CuPt-ordered Ga0.5Al0.5As
functional: HSE06@PBE
calculated band gap Eg: 1.7 eV

monoclinic HfSnTeS3 [#6]
functional: r2SCAN+D3(BJ)
calculated band gap Eg: 0.0 eV

AlN [F-43m], (110) surface, 12.4 Å film
functional: PBE0@PBE
calculated band gap Eg: 4.7 eV
experimental value: bulk AlN (zinc blende, F-43m): band gap = 5.34 eV (indirect)

(100) matlockite-type SrFBr surface, 10.4 Å film
functional: rVV10
calculated band gap Eg: 3.9 eV

Al3PSbAs [Cm]
functional: r²SCAN
calculated band gap Eg: 1.0 eV

DyNiSb [F-43m]
functional: PBEsol
calculated band gap Eg: 0.0 eV
experimental value: band gap = 0.13 eV (quoted experiment)

cubic ordered Ba0.5Sr0.5Hf0.5Zr0.5O3 [#216]
functional: HSE06@PBE
calculated band gap Eg: 5.3 eV

(110) tetragonal MoGeSi surface [#107], 11.4 Å film
functional: LDA
calculated band gap Eg: 0.0 eV

orthorhombic ordered Ge0.5Si0.5O2 [#20]
functional: optB88-vdW
calculated band gap Eg: 4.1 eV

(111) cubic Cs2GeCl6 surface [#225], 5.9 Å film
functional: HSE06
calculated band gap Eg: 3.9 eV

cubic Ag2O [Pn-3m]
functional: HSE06
calculated band gap Eg: 1.2 eV
experimental value: band gap = 1.2 eV (approximate value)

(10-10) GaN surface, 11.0 Å film
functional: PBEsol+D3
calculated band gap Eg: 1.5 eV
experimental value: bulk GaN (2H, P63mc): band gap = 3.39 eV (300 K)